* NaCl-type lithium hydride: DFT-r2SCAN volume 8.0 Å³ per atom [measured: volume 8.45 Å³/atom (diffraction)]
* LaCl3 (space group Fm-3m): DFT-r2SCAN volume 22.4 Å³ per atom
* ordered Pd2Ge0.5Si0.5 (space group #59): DFT-PBE volume 14.9 Å³ per atom
* AlCu (space group Pm-3m), at 4 GPa: PET-OMAD-S (machine-learned potential) volume 12.5 Å³ per atom [measured: AlCu (C2/m) at ambient pressure: volume 14.03 Å³/atom (diffraction)]
* NiAs-type AlP (space group P63/mmc), +0.5% biaxial strain in the (0001) plane: GFN1-xTB (tight binding) volume 17.7 Å³ per atom
* TaZrF6 (space group #225): PET-OMat-S (machine-learned potential) volume 18.5 Å³ per atom
* rock-salt magnesium selenide (space group #225): MACE-MPA-0 (machine-learned potential) volume 20.8 Å³ per atom
* YGaAl2N4 (space group Pm): DFT-r2SCAN volume 12.4 Å³ per atom
* wurtzite Si0.5Ge0.5 (space group #186): PET-OMat-S (machine-learned potential) volume 22.0 Å³ per atom
* VTi3O8 (space group #12): SevenNet-0 (machine-learned potential) volume 10.6 Å³ per atom
* AlGaIn2O6 (space group #146), -1.2% strain applied along the [1-100] axis: DFT-PBE volume 11.0 Å³ per atom
* GaBiO3 (space group #148): revPBE (remark: doubtful: it relaxed to a cell whose proportions differ from the given one's by over 8%) volume 14.9 Å³ per atom